La2PdCuGe2 (P-6m2), at 3 GPa; MACE-MPA-0 (machine-learned potential); volume per atom: 22.2 A^3/atom
Al3As4Ga5Sb4 (#38); DFT (PBEsol); volume per atom: 25.7 A^3/atom
Ta2Nb2CN (P3m1), +2% biaxial strain in the (11-20) plane; r²SCAN+SOC; volume per atom: 14.1 A^3/atom
AgLaLu4S8 (#160); HSE06 hybrid DFT; volume per atom: 25.7 A^3/atom
InGaSe3 (P63/mmc); r2SCAN meta-GGA; volume per atom: 24.9 A^3/atom
baddeleyite-type NbNO (P21/c); DFT (PBEsol); volume per atom: 10.6 A^3/atom [experiment: volume 10.65 Å³/atom (diffraction)]
CdI2-type S2Si, +0.5% uniaxial strain along [11-20]; rVV10; volume per atom: 18.7 A^3/atom [experiment: unstrained S2Si (I-42d): volume 21.34 Å³/atom (diffraction)]
Mg2S3Te3Zn4 (#156); PET-OMAD-S (machine-learned potential); volume per atom: 24.8 A^3/atom
ZrRuFeSi (Imm2); TM; volume per atom: 13.8 A^3/atom
ScTe (#187); DFT (PBEsol); volume per atom: 24.5 A^3/atom [experiment: ScTe (P63/mmc): volume 24.71 Å³/atom (293 K, diffraction)]
Al3Ga2N5 (#139); PET-OMAD-S (machine-learned potential); volume per atom: 8.8 A^3/atom
AlAuS2 (#49); DFT-LDA (remark: doubtful: it relaxed to a cell whose proportions differ from the given one's by over 8%); volume per atom: 19.9 A^3/atom